Simulation summary

crystal; space group; expt.; theory; result
Li₂MnSnCl₈; P2/m, no. 10; -; r2SCAN+U+rVV10; "minimum lithium–chlorine bond distance d_min 2.39 Å; minimum manganese–chlorine bond distance d_min 2.42 Å; minimum tin–chlorine bond distance d_min 2.44 Å"
AgZn₃InS₅; P1, no. 1; -; HSE06 hybrid DFT; calculated band gap Eg 2.41 eV
Ba₂Cu₂PuSe₅; C2/m, no. 12; -; r2SCAN+rVV10; effective mass of electrons 16.00 mₑ
C10H16N4O7Zn; P-1; -; HSE06 hybrid DFT; "calculated min. direct gap 4.78 eV; calculated electronic band gap Eg with SOC included 4.69 eV"
Ce₂RhSi₃; P6/mmm, no. 191; Ce2RhSi3 (P-62c): volume = 20.79 Å³/atom (diffraction); r2SCAN meta-GGA; atomic volume 20.5 Å^3/atom
Ag₉Zn₂Al; P4/mmm, no. 123; -; r2SCAN meta-GGA; "C11 124 GPa; C12 99.1 GPa; C13 96.9 GPa; C33 126 GPa; C44 51.0 GPa; C66 50.2 GPa"
NaHgCl3; Pnma; -; r2SCAN+rVV10; E(VB) − E(VB−1) 0.00 eV
FrKPo4; P4/mmm; -; r2SCAN+rVV10; "mean net atomic charge of Fr from Bader analysis 0.75 e; mean net atomic charge of K from Bader analysis 0.79 e; mean net atomic charge of Po from Bader analysis -0.38 e"